Calculated properties

formula, space group, system, functional, remark, net spin moment [μB per atom], expt.
lithium manganese dioxide (LiMnO2), "P-1, triclinic", "biaxial ε∥ = -3%, (001) plane", r2SCAN meta-GGA, -, 0.0, -
manganous bromide (MnBr2), "C2/m, monoclinic", pressure: 3 GPa, DFT-LDA, -, 0.0, -
La2RuAlO6, Fm-3m, -, RPBE, -, 0.1, -
GaMn3, "Pm-3n, cubic", -, r2SCAN meta-GGA, -, 2.9, "GaMn3 (tetragonal D0_22, I4/mmm): saturation moment per atom = 0.25 μB (approximate value)"
LiCrNbO4, P4322, -, DFT (PBEsol), -, 0.5, -
NbCrS2Se2, "P2/m, monoclinic", "uniaxial ε_[010] = +2.4%, ε⊥ = 0", rev-vdW-DF2, -, 0.4, -
Cr6AlSiC4, P-6m2, -, DFT (PBE), -, 0.4, -
L12 triiron aluminide, -, "AFM, alternating (111) planes", AM05, -, 0.0, Fe3Al (Fm-3m): saturation moment per atom = 1.3 μB
FeMnP2S6, "C2, monoclinic", -, rev-vdW-DF2, -, 0.8, -
Ru2SrBaO6, "P4/mmm, tetragonal", "(001) in-plane biaxial strain of -4.5%, no out-of-plane cell relaxation", DFT-LDA, doubtful, 0.0, -
NbHf2TiO8, "Cmm2, orthorhombic", -, HSE06 hybrid DFT, -, 0.1, -
Ru2ZrPb3O9, "Cmmm, orthorhombic", -, r2SCAN meta-GGA, -, 0.3, -
MnZnTe2, P-3m1, -, DFT (PBE), not the ground state, 1.2, -
Mn6IrNi, P4/mmm, -, DFT (PBEsol), doubtful, 0.1, -
GeCrTe3, -, sheet, rSCAN, -, 0.6, -
iron dibromide (FeBr2), "P4_2/mnm, tetragonal", -, WC, not the ground state, 1.3, "FeBr2 (P-3m1): saturation moment per atom = 1.416 μB (in a saturating field, 4.2 K, magnetization above the metamagnetic transition at 3.15 T)"
Ni2Co4MgSi6, "Cmmm, orthorhombic", -, DFT (PBE), -, 0.1, -
MnFeAl2Sn2, P-4m2, -3.6% biaxial strain in the (001) plane, r2SCAN+rVV10, -, 0.8, -
FeRb2Se2O6, "R-3m, rhombohedral", -, r2SCAN meta-GGA, -, 0.0, -
NiTlCs2F6, "Fm-3m, cubic", pressure: 10 GPa, DFT-LDA, -, 0.1, -
VTiSe2Te2, -, "2D form, -1% in-plane biaxial strain", DFT (PBEsol), -, 0.2, -
GaCo4Ge3, "R3, rhombohedral", "biaxial ε∥ = -2%, (11-20) plane", DFT-LDA, -, 0.0, -
TiMnO4, "Cmmm, orthorhombic", -, DFT-LDA, not the ground state, 0.5, -
zinc chromite (ZnCr2O4), "I4_1/amd, tetragonal", -, DFT-LDA, -, 0.0, -
WHfEuNaO6, "F-43m, cubic", -, DFT (PBEsol), -, 0.7, -
FeCr2InO4Br4, -, "2D form, with the lattice vectors of InCr2FeO4Cl4", HSE06 hybrid DFT, -, 0.9, -
CoOs, "Pm-3m, cubic", -, DFT (PBEsol), -, 0.7, -
Ni6PtFe, "P4/mmm, tetragonal", -, DFT (PBEsol), -, 0.9, -
CoFe4Mn3, "C2/m, monoclinic", -, DFT (PBE), -, 1.7, -
V3TiO8, "Pmm2, orthorhombic", -, PW91, -, 0.3, -
iron monoboride (FeB), "I4_1/amd, tetragonal", with the lattice vectors of MoB, revTPSS, -, 1.2, unstrained FeB (Pnma): saturation moment per atom = 0.56 μB (extrapolated to 0 K)
calcium ruthenium trioxide (CaRuO3), "Pm-3m, cubic", with the lattice vectors of CaSnO3, DFT (PBE), -, 0.5, -